Crystal & Symmetry & System & Theory & Result & experiment \\
\hline
B2 NiAl & - & - & PW91 & average DOS within approximately ±0.2 eV of the Fermi level 0.411 states/eV per atom; average vF 7.391 10⁵ m/s & - \\
hexagonal CoCd & P-6m2 & same cell size and shape as CoZn & PBE & average DOS within approximately ±0.2 eV of the Fermi level 1.144 states/eV per atom; average vF 2.511 10⁵ m/s; near-EF spin polarization -55.21 %; largest local magnetic moment (spin contribution) 1.098 μB & - \\
tetragonal ordered Cs0.5K0.5PbI3 & P4/mmm & - & PBE & effective mass of electrons 0.15 m0 & - \\
MoS2 & - & sheet, on the lattice of TaS2 & PBEsol & average nearest-neighbor distance ⟨dNN⟩ 2.431 Å; z_max − z_min of the atomic positions 2.977 Å; avg. NN distance at the Mo site (6 neighbors) 2.431 Å & - \\
tetragonal SbMoN & P4/nmm & - & r2SCAN & average DOS within approximately ±0.2 eV of the Fermi level 0.261 states/eV per atom & - \\
B3PAsSb & P3m1 & - & PBEsol & harmonic average of the effective mass of holes over crystal directions 0.264 m0 & - \\
α-Si3N4 & - & - & PET-MAD-S 1.6+D3(BJ) (machine-learned potential) & atomic volume 10.3 Å3/atom & volume 10.49 Å³/atom (diffraction) \\
Na2MoO4 & Fd-3m & - & PBEsol+U & theoretical direct band gap 4.822 eV & optical gap 4.57 eV (absorption edge from [F(R)hv]^2 plot, UV-Vis diffuse reflectance) \\